Computed values

When AlLaTe2 [Pm] is calculated with HSE06, the mean atomic volume is 29.2 Å³ per atom.
When Cd4PbTe2Se3 [Cm] is calculated with LDA, the mean atomic volume is 30.7 Å³ per atom.
When ZnCd3Te4 [R3m] is calculated with Stillinger-Weber (force field), the mean atomic volume is 32.4 Å³ per atom.
We ran LDA on IrMoWTi [F-43m] and found that its mean atomic volume is 14.7 Å³ per atom.
When AgGaGeSe4 [I-4] (+2.4% uniaxial strain along [100]) is calculated with WC, the mean atomic volume is 24.6 Å³ per atom.
When Zn2SrP2 [I4/mmm] is calculated with SOGGA11, the mean atomic volume is 21.3 Å³ per atom.
We ran LDA on NaHS [I4mm] and found that its mean atomic volume is 17.1 Å³ per atom.
When Hf3TiRh4As4 [P-43m] is calculated with HSE06, the mean atomic volume is 17.8 Å³ per atom.
We ran r2SCAN+D3(BJ) on AsOCl [P4/nmm] and found that its mean atomic volume is 15.6 Å³ per atom.
We ran PBEsol on K2SeI4 [I4/mmm] and found that its mean atomic volume is 41.7 Å³ per atom.
When InGeGaTe3 [I4mm] is calculated with LDA, the mean atomic volume is 26.1 Å³ per atom.
We ran r2SCAN+D3(BJ) on In2TeSe [P-6m2] and found that its mean atomic volume is 32.6 Å³ per atom.
When zinc-blende SnC [F-43m] is calculated with PBEsol, the mean atomic volume is 15.9 Å³ per atom.
When MgCd4Se5 [I-4] is calculated with r²SCAN, the mean atomic volume is 28.3 Å³ per atom.
We ran r2SCAN+rVV10 on Cu3Au-type Ni3Mn (+2% [001] uniaxial strain) and found that its mean atomic volume is 11.1 Å³ per atom. When unstrained Ni3Mn (Pm-3m) is measured, the volume is 11.60 Å³/atom (diffraction).
When AlBP2 [R3m] (8 GPa) is calculated with r²SCAN, the mean atomic volume is 15.0 Å³ per atom.